crystal	space group	case	method	remark	result	experiment
La2Ir	P-3m1	(10-10) surface, 10.9 Å film	DFT (r2SCAN)	-	surface energy per unit area 0.90 J m-2	-
HgTeCl	P-1	sheet, 1 layer	r2SCAN+D3(BJ)+SOC	-	theoretical smallest direct gap 1.553 eV	-
monoclinic V4W5	C2/m	-	MACE-MPA-0 (machine-learned potential)	-	bulk elastic modulus 291 GPa	-
orthorhombic TiTa2Mo	Immm	Sn-on-Ta substitution, 1 of 18 replaced	SOGGA11	doubtful: the average over energy may be far from the value at the Fermi level itself, and can even change the other way	electronic density of states near the Fermi level (within about 0.4 eV) 1.086 states/eV per atom	-
orthorhombic Ca4BiTe2Br	Cccm	-	DFT-PBEsol	doubtful: the gap is so narrow that the bands may be inverted	conduction-band effective mass 0.25 m0	-
orthorhombic Ni2GaGe2	Pmmn	-	DFT (r2SCAN)	-	cell volume per atom 13.9 Å3/atom	-
triclinic bismuth tantalate	P-1	Lu-on-Ta substitution (site 1 of 2), 1 of 4 replaced	hybrid DFT (HSE06)	-	theoretical largest E_g near the Fermi energy 2.278 eV; theoretical E_LUMO − E_HOMO 1.907 eV	undoped BiTaO4 (P-1): band gap 3.06 eV (powder, UV-vis diffuse reflectance)
Nb2Cu3Al	P63/mmc	(10-10) surface, 12.8 Å film	DFT-PBEsol	doubtful: a missing or small moment may come from starting with too little spin, or none	magnetic moment per atom 0.00 μ_B/atom	-
rhombohedral CsHSe	R3m	(11-20) surface, thickness t = 8.4 Å	PET-OMat-S (machine-learned potential)	-	surface energy per unit area 0.13 J m-2	-
tetragonal NbWMo6	P4/mmm	neutral Mo-on-Nb antisite, 32-atom cell, chemical potentials of the pure elements	DFT (r2SCAN)	-	formation energy 0.41 eV	-
filled β-Mn-type Mo3Pt2N	-	(001) surface, thickness t = 8.5 Å	TASK	-	theoretical energy gap 0.00 eV	-
monoclinic MgCd3Zn2O6	Cm	Hg-on-Cd substitution (site 1 of 3), 1 of 6 replaced	DFT-PBEsol	-	theoretical E_LUMO − E_HOMO 0.184 eV; theoretical largest E_g near the Fermi energy 0.240 eV	-
TiRuGe	Pnma	neutral Ge-on-Ti antisite, 24-atom cell, from the pure elements	hybrid DFT (HSE06)	doubtful: it includes the strain energy of another functional's geometry	formation energy 2.66 eV	-
monoclinic Rb2In2As2O	C2/m	(010) surface, thickness t = 6.4 Å	MACE-MPA-0 (machine-learned potential)	-	surface energy per unit area 0.39 J m-2	-
tetragonal YMn2Ge2	I4/mmm	-	LDA+SOC	-	electronic density of states near the Fermi level (within about 0.4 eV) 0.788 states/eV per atom; maximum site-projected spin moment 2.239 μB; largest absolute orbital contribution to an atom's magnetic moment 0.025 μB	ordered moment 2.23 μB (for Mn, 2 K, neutron powder diffraction)
hexagonal TaCu2	P6/mmm	-	hybrid DFT (HSE06)	-	electronic density of states near the Fermi level (within about 0.4 eV) 0.242 states/eV per atom	-
rhombohedral SrAg2Zn	R3m	neutral vacancy on the Zn sublattice, 32-atom cell, chemical potentials of the pure elements	hybrid DFT (HSE06)	doubtful: it includes the strain energy of another functional's geometry	formation energy 0.66 eV	-
orthorhombic rubidium hydrosulfide	Cmcm	neutral S self-interstitial, 24-atom host supercell	DFT (r2SCAN)	-	largest displacement of a host atom 1.632 Å	-
cubic platinum disulfide	Fd-3m	neutral vacancy on the S sublattice, 24-atom host supercell	DD-r2SCANH	-	theoretical largest E_g near the Fermi energy 1.002 eV; theoretical E_LUMO − E_HOMO 1.002 eV	undoped PtS2 (P-3m1): band gap 0.7 eV (powder, quoted from Hulliger)
tetragonal Pd12In3Sb	P4/mmm	neutral vacancy on the Pd sublattice (site 5 of 5), 32-atom cell, chemical potentials of the pure elements	hybrid DFT (HSE06)	doubtful: it includes the strain energy of another functional's geometry	formation energy 1.11 eV	-
orthorhombic Pd8GaGe2	Immm	-	DFT-PBEsol	-	electronic density of states near the Fermi level (within about 0.4 eV) 0.361 states/eV per atom; shear modulus (VRH average) 56.80 GPa; VRH Young's modulus 154.2 GPa; Poisson's ratio (Voigt–Reuss–Hill average) 0.357	-
rhombohedral Zn5Se3Te2	R3m	(11-20) surface, thickness t = 4.1 Å	DFT (r2SCAN)	-	theoretical smallest direct gap 2.882 eV	-
cubic Cd6SnO8	Fm-3m	-	DFT (r2SCAN)	-	unit-cell parameter a 9.370 Å	-
rhombohedral Mg8ScPt6	R-3	-	PET-OMAD-S (machine-learned potential)	without LO-TO splitting	highest Γ-point phonon frequency 320 cm^-1	-